Computed values

formula & space group & system & method & remark & result & expt. \\
\hline
CdHg2S3 & Cmc2_1 & - & r2SCAN+D4 & - & calculated largest eigenvalue gap in the neighborhood of the Fermi level 0.430 eV; calculated electronic gap between occupied and empty levels 0.430 eV & - \\
BeNaP & P-6m2 & beryllium-site aluminum (AlBe), 25% Al-doped & HSE06 hybrid DFT & - & calculated largest eigenvalue gap in the neighborhood of the Fermi level 0.891 eV; calculated electronic gap between occupied and empty levels 0.000 eV & - \\
CdSe6Zn5 & C222 & - & HSE06 hybrid DFT & - & calculated largest eigenvalue gap in the neighborhood of the Fermi level 2.215 eV; calculated electronic gap between occupied and empty levels 2.215 eV & CdSe6Zn5 (alloy, F-43m): band gap = 2.43 eV (295 K, free-exciton photoluminescence) \\
CaNa2O4Zn2 & C2/m & neutral interstitial lithium (Li_i), supercell of 27 atoms & r2SCAN meta-GGA & - & calculated largest eigenvalue gap in the neighborhood of the Fermi level 2.162 eV; calculated electronic gap between occupied and empty levels 0.000 eV & - \\
ScIn6GaN8 & C2/m & neutral Ga-on-In antisite (site 2 of 3), 32-atom cell & HISS & doubtful: the cells may differ in a second way, such as a distortion that only some of them made, so their differences needn't come from the stated change & calculated largest eigenvalue gap in the neighborhood of the Fermi level 2.208 eV; calculated electronic gap between occupied and empty levels 2.208 eV & - \\
CdMg2O4Zn & Pm & - & DFT (PBEsol) & - & calculated largest eigenvalue gap in the neighborhood of the Fermi level 1.130 eV; calculated electronic gap between occupied and empty levels 1.130 eV & - \\
kesterite copper zinc germanium sulfide & - & germanium-site platinum (PtGe), 1 in every 4 substituted & HSE06 hybrid DFT & - & calculated largest eigenvalue gap in the neighborhood of the Fermi level 0.847 eV; calculated electronic gap between occupied and empty levels 0.000 eV & undoped Cu2ZnGeS4 (I-4): band gap = 2.07 eV (300 K, optical transmission) \\
ordered Cd0.5Hg0.5Te & P2_1/c & neutral antisite mercury on the cadmium sublattice (HgCd), supercell of 32 atoms & HSE06+D3(BJ) & - & calculated largest eigenvalue gap in the neighborhood of the Fermi level 1.271 eV; calculated electronic gap between occupied and empty levels 1.271 eV & - \\
ordered In0.5Ga0.5P & P1 & - & r2SCAN meta-GGA & - & calculated largest eigenvalue gap in the neighborhood of the Fermi level 1.472 eV; calculated electronic gap between occupied and empty levels 1.472 eV & In0.5Ga0.5P (alloy, F-43m): band gap = 1.98 eV \\
HMnOCl & Cmc21 & - & HSE06 hybrid DFT & - & calculated largest eigenvalue gap in the neighborhood of the Fermi level 4.417 eV; calculated electronic gap between occupied and empty levels 4.417 eV; maximum local spin moment 4.444 μB & - \\
S5TeZn6 & R3 & neutral zinc-site vacancy (VZn) (site 2 of 4), supercell of 24 atoms & HSE06 hybrid DFT & doubtful: a missing or small moment may come from starting with too little spin, or none & calculated largest eigenvalue gap in the neighborhood of the Fermi level 2.514 eV & - \\
2H-tin disulfide & - & tin-site tantalum (TaSn), 1 in every 9 substituted & r2SCAN50 & doubtful & calculated largest eigenvalue gap in the neighborhood of the Fermi level 1.981 eV; net spin magnetization integrated over the cell 1 μB & SnS2 (P-3m1): band gap = 2.21 eV (single crystal, grown by chemical vapor transport) \\